Sc2InO (R-3m)
functional: HSE06 hybrid DFT
density of states within about 0.2 eV of the Fermi level: 0.233 states/eV per atom
mean Fermi velocity: 6.152 10⁵ m/s
shear modulus (Hill average): 75.03 GPa
Young's modulus (Hill average): 182.8 GPa
elastic constant C11: 214.1 GPa
elastic constant C12: 51.62 GPa

BaLaRu₂O₆ (P4/mmm, no. 123)
functional: DFT-LDA
remark: doubtful: it includes the strain energy of another functional's geometry
formation energy: -2.3 eV per atom

Hg2Cd4S2Te3Se (Cm)
functional: r2SCAN meta-GGA
remark: doubtful: the gap is so narrow that the bands may be crossed or inverted
calculated smallest direct gap: 0.052 eV

LuF₃ (P6₃/mmc, no. 194)
functional: BEEF-vdW
volume: 12 Å³ per atom

C3H12GaN (R3m), at 8 GPa
functional: PBEsol+D3(BJ)
volume: 7 Å³ per atom
experiment: C3H12GaN (R3m) at ambient pressure: volume 9.78 Å³/atom (150 K, diffraction)

CsSr2BiO5 (Immm)
functional: LAK
electron effective mass: 0.56 electron masses

L12 CoNi3 (Pm-3m)
functional: EAM (force field)
volume: 11 Å³ per atom

MgHf₂N (R3m, no. 160)
functional: r2SCAN meta-GGA
density of states within about 0.2 eV of the Fermi level: 0.504 states/eV per atom
mean Fermi velocity: 3.820 10⁵ m/s
energy relative to the R-3m structure: 11.07 meV/atom

In₇Te₁₀ (R32, no. 155)
functional: r2SCAN meta-GGA
lattice constant a: 15.27 Å
lattice constant c: 19.21 Å
density: 5.343 g/cm³
mean distance to the nearest neighbour: 2.790 Å
shortest distance from Te to its first shell of neighbours: 2.744 Å
longest distance from Te to its first shell of neighbours: 2.872 Å
experiment: a = 14.873, c = 18.91 Å (diffraction)

P4SO6 (P21/c), at 3 GPa
functional: RS-DDH
calculated smallest direct gap: 4.933 eV

LuTaO₄ (I4₁/a, no. 88), at 20 gigapascals
functional: Hartree-Fock
calculated smallest direct gap: 14.79 eV

YRu₄Sn₆ (I4̄2m, no. 121)
functional: r2SCAN meta-GGA
volume: 21 Å³ per atom

TiPt₂S₆ (R3̄, no. 148), at 1.5 gigapascals
functional: r2SCAN+D3(BJ)
volume: 18 Å³ per atom

L12 Fe₃Ga, uniaxial strain ∥ [111]: -2.25%
functional: WC
magnetic moment: 1.7 μB per atom

Li₂HCl (R3̄m, no. 166)
functional: DFT-LDA
calculated smallest direct gap: 3.789 eV

Be2Si2P3As (C2)
functional: HSE06 hybrid DFT
calculated band gap: 1.7 eV

YBiO₄ (I4₁/amd, no. 141), under biaxial strain of -1.6% in the (001) plane
functional: r2SCAN meta-GGA
lattice constant a: 7.195 Å
lattice constant c: 7.070 Å
density: 6.567 g/cm³
mean distance to the nearest neighbour: 2.036 Å
shortest distance from O to its first shell of neighbours: 1.992 Å
longest distance from O to its first shell of neighbours: 1.992 Å

Cr₃Al₂Ga₂ (Cmmm, no. 65)
functional: PET-OMat-S (machine-learned potential)
formation energy: 0.1 eV per atom

Mg₂ZrCu (I4/mmm, no. 139)
functional: HSE06 hybrid DFT
density of states within about 0.2 eV of the Fermi level: 0.318 states/eV per atom

TaMnSe₅ (P2₁/m, no. 11), spins antiparallel between neighbouring (010) planes
functional: DFT-LDA
magnetic moment: 0.0 μB per atom

2H-TaS₂
functional: RPA@r2SCAN
energy relative to the P42/mnm structure: -179.0 meV/atom

WFe₅ (P6̄2m, no. 189)
functional: r2SCAN meta-GGA
remark: doubtful
density of states within about 0.2 eV of the Fermi level: 1.124 states/eV per atom

Co₂Fe₄Ni₃ (C2/m, no. 12)
functional: GGA-PBEsol
magnetic moment: 1.7 μB per atom

Ga8Se5S3 (P3m1), -1% biaxial strain in the (0001) plane
functional: PET-MAD-S 1.6+D3(BJ) (machine-learned potential)
energy relative to the unstrained cell: 1.967 meV/atom
mean in-plane stress, positive in tension: -1.387 GPa